With HSE06, we obtain for a 2D slab of ordered W0.5Mo0.5S2 a calculated widest gap near the Fermi level of 2.370 eV and a calculated gap between filled and empty levels of 2.370 eV.
With PBE+D4, we obtain for InGaSSe (R3m) a hole mass (harmonic mean over directions) of 0.275 m_e.
With PBE+D3(BJ), we obtain for V substituting for Sn in HfSnSe4 (P-3m1) (1 in 4) a largest spin moment on one atom of 0.986 μB.
With AM05, we obtain for a neutral Ba-site vacancy in ZrBaO3 (I4/mcm, no. 140) (30-atom supercell) (remark: doubtful: the moment doesn't fit the electron count, so bands are partly filled on this k-mesh) a calculated widest gap near the Fermi level of 3.113 eV and a calculated gap between filled and empty levels of 0.000 eV. Measurements on undoped ZrBaO3 (cubic perovskite, Pm-3m) find a band gap of 4.76 eV (UV-visible transmittance).
Calculations on a neutral Cu-on-Sn antisite (site 4 of 6) in Sn2CuAu (P3m1, no. 156) (vs. pure elements, 36 atoms/cell) with PBE+D3(BJ) (remark: doubtful: it includes the strain energy of another functional's geometry) yield a defect formation energy of 1.42 eV.
With PBE, we obtain for N on a lattice site in hexagonal diamond Si (P6_3/mmc, no. 194) (6.25% N doping, -1.5% biaxial strain in the (0001) plane) a calculated gap between filled and empty levels of 0.000 eV.
With PBE, we obtain for rutile SnO2 (P4_2/mnm, no. 136) a lattice constant a of 4.828 Å, a lattice constant c of 3.238 Å, a density of 6.632 g/cm³, a mean distance to the nearest neighbour of 2.089 Å and a shortest distance between two atoms of 2.089 Å. Measurements on SnO2 (P42/mnm) find a = 4.738, c = 3.187 Å (tetragonal) and a density of 6.95 g/cm³ (cassiterite, single crystal).
With PET-OMat-S (machine-learned potential), we obtain for the (110) MnCrTe2 surface (P4/mmm, no. 123) (8.6 Å thick) a surface energy of 0.29 J/m2.
Calculations on the (010) NiFe5 surface (Cmmm, no. 65) (3.9 Å thick) with PBE (remark: doubtful: it includes the strain energy of another functional's geometry) yield a surface energy of 2.50 J/m2.
With r2SCAN+SOC, we obtain for Se substituting for P in LiFeP (P4/nmm) (1 in 8) (remark: doubtful: it includes the strain energy of another functional's geometry) a substitution energy of 0.45 eV.
With LDA, we obtain for the (101) PdLi2H4 surface (I4/mmm, no. 139) (11.0 Å thick) an ionization energy of 5.59 eV.
With PBE, we obtain for the (10-10) epsilon-TiO surface (15.6 Å thick) a density of states within about 0.2 eV of the Fermi level of 0.418 states/eV per atom.
With SCAN, we obtain for Nb4C3N (P-6m2, no. 187) a density of states within about 0.4 eV of the Fermi level of 0.617 states/eV per atom.
Calculations on a sheet of BAs (P63/mmc) (3 layers) with rev-vdW-DF2 yield an electron affinity of 5.08 eV.
Calculations on the (110) ordered Sn0.5Ge0.5 surface (F-43m, no. 216) (8.6 Å slab, dangling bonds saturated with H) with PBE yield an ionization energy of 4.40 eV.
With r2SCAN+rVV10, we obtain for substitutional Sb on the Mo site (site 2 of 2) in ordered W0.25Mo0.75S2 (Imm2, no. 44) (sublattice concentration 1/6) a net spin moment of the cell of 0.925 μB and a largest spin moment on one atom of 0.227 μB.